- cubic ordered Li3Sb0.75As0.25 [No. 221]: LDA hole mass (harmonic mean over directions) 0.292 m_e
- triclinic Hf2In3Mg3Zr4 [No. 2]: r²SCAN density 7.291 g/cm³, lattice constant c 7.646 Å, mean distance from Zr to its 12 nearest neighbours 3.128 Å, mean distance from Hf to its 12 nearest neighbours 3.125 Å
- tetragonal Ca4Mg [No. 87]: GGA-PBEsol volume 36.8 Å³ per atom
- PbS [P21/m], at 6 GPa: HSE06 (remark: without LO-TO splitting) highest zone-center phonon frequency 283 cm⁻¹ [experiment: PbS (Fm-3m) at ambient pressure: highest zone-centre phonon = 65 cm⁻¹ (at 300 K)]
- monoclinic Al3As4GaIn2Sb2 [No. 8]: HSE06 volume 26.7 Å³ per atom
- orthorhombic Ag2AlCu [No. 44], on the lattice of Ag2CuIn: r²SCAN density of states within about 0.2 eV of the Fermi level 0.297 states/eV per atom, mean Fermi velocity 11.88 10⁵ m/s, Drude plasma energy (mean over directions) 8.548 eV, resistivity times mean free path, ρλ (mean over directions) 8.547 10⁻¹⁶ Ω m²
- Cu2Si [P-62m]: GGA-PBEsol lowest optical phonon at the zone centre (negative if imaginary) 88.28 cm⁻¹, resistivity from phonons at 300 K (in the basal plane) 14.81 μΩ cm, resistivity from phonons at 300 K (along c) 15.68 μΩ cm, electron-phonon coupling constant λ 0.298, electrons' mean free path at 300 K 12.05 nm
- rhombohedral CoNi2Pd [No. 160]: PET-OMat-S (machine-learned potential) volume 12.1 Å³ per atom
- trigonal C4MoSi2Ti [No. 156], at 4 GPa: PET-OMat-S (machine-learned potential) lowest optical phonon at the zone centre (negative if imaginary) 80.61 cm⁻¹
- tetragonal ordered Cd0.5Hg0.5S [No. 122], +1% biaxial strain in the (100) plane: r2SCAN-L volume 26.3 Å³ per atom
- triclinic As2Cd3O8 [No. 2]: MACE-MPA-0 (machine-learned potential) bulk modulus 53 GPa
- monoclinic Ag3GaIn2O6 [No. 12]: DD-r2SCANH+SOC theoretical smallest direct gap 2.316 eV